Zr2GaC (P63/mmc) by GGA-PBEsol -> mean atomic volume 16.6 Å^3/atom
GaAlO3 (R-3) by DFT-LDA -> mean atomic volume 8.9 Å^3/atom
Ca3MgO4 (Cmmm) by BEEF-vdW -> mean atomic volume 13.2 Å^3/atom
LaSiGe (P6/mmm) by r²SCAN -> mean atomic volume 23.0 Å^3/atom
WCu4Al3 (P4/mmm) by GGA-PBEsol -> mean atomic volume 12.9 Å^3/atom
BaNi (P63/mmc) by SevenNet-0 (machine-learned potential) -> mean atomic volume 27.7 Å^3/atom
CaCuGe (P63/mmc) by r²SCAN (remark: doubtful: it relaxed to a cell whose proportions differ from the given one's by over 8%) -> mean atomic volume 20.8 Å^3/atom [experiment: CaCuGe (Pna21): volume 19.46 Å³/atom (diffraction)]
Ca6Se3O2 (C2/m), under biaxial strain of +1% in the (001) plane by GGA-PBEsol -> mean atomic volume 22.4 Å^3/atom
HfAuAl (F-43m), +1% biaxial strain in the (001) plane by GGA-PBEsol -> mean atomic volume 20.3 Å^3/atom
TiSn3S6Te2 (P3m1), -1.5% uniaxial strain along [11-20] by rVV10 -> mean atomic volume 24.8 Å^3/atom
NbMo3CN (Imm2) by GGA-PBEsol -> mean atomic volume 12.2 Å^3/atom
MgIn2Se4 (magnesium indium selenide) (I-4) by r²SCAN -> mean atomic volume 28.9 Å^3/atom
BaCa5Ga2O2 (I4/mmm) by r²SCAN -> mean atomic volume 23.3 Å^3/atom
Cd2Si2PAs3 (C2) by MACE-MPA-0 (machine-learned potential) -> mean atomic volume 24.0 Å^3/atom
HgSc4As4Se (R3m), +3% uniaxial strain along [11-20] by GGA-PBEsol -> mean atomic volume 27.7 Å^3/atom
ordered CaAs0.25P2.75 (P1) by r²SCAN+D4+SOC -> mean atomic volume 21.9 Å^3/atom
ZrIn2Ga (I4/mmm) by OFR2 -> mean atomic volume 20.2 Å^3/atom
LiNbIrGa (F-43m) by r²SCAN -> mean atomic volume 14.4 Å^3/atom
L10 manganese aluminum by r²SCAN -> mean atomic volume 13.5 Å^3/atom
ordered Cd0.625Hg0.375S (P3m1) by HSE -> mean atomic volume 25.7 Å^3/atom
HfTiSn2C4 (P3m1), under biaxial strain of -2% in the (11-20) plane by r²SCAN -> mean atomic volume 15.0 Å^3/atom
Fe3Co4Ge (P4/mmm), at 4 GPa by r²SCAN+rVV10 -> mean atomic volume 11.2 Å^3/atom
wurtzite MgTe (P63mc) by GGA-PBEsol -> mean atomic volume 33.4 Å^3/atom [experiment: volume 33.00 Å³/atom (diffraction)]
Sc2InGaN4 (P3m1), +0.8% uniaxial strain along [0001] by MACE-MPA-0+D3(BJ) (machine-learned potential) -> mean atomic volume 13.8 Å^3/atom
WTaAl2 (Cmmm) by DFT-LDA -> mean atomic volume 15.4 Å^3/atom
In4GaAs3Sb2 (R3m) by r²SCAN+D3(BJ) -> mean atomic volume 29.6 Å^3/atom
GaAl2BP4 (Pmm2), at p = 4.5 GPa by GFN1-xTB (tight binding) -> mean atomic volume 18.2 Å^3/atom
Sr2Mg2Au2Si3Ge (C2) by r²SCAN -> mean atomic volume 20.8 Å^3/atom
Cu4AgAl5 (P4/mmm) by PET-OMat-S (machine-learned potential) -> mean atomic volume 14.0 Å^3/atom
ordered AlP0.6As0.4 (R3m) by HSE -> mean atomic volume 21.5 Å^3/atom
Pt5Al3 (Cmmm) by GGA-PBEsol -> mean atomic volume 14.4 Å^3/atom
In3Ga3Al2As8 (R3m) by GGA-PBEsol -> mean atomic volume 24.7 Å^3/atom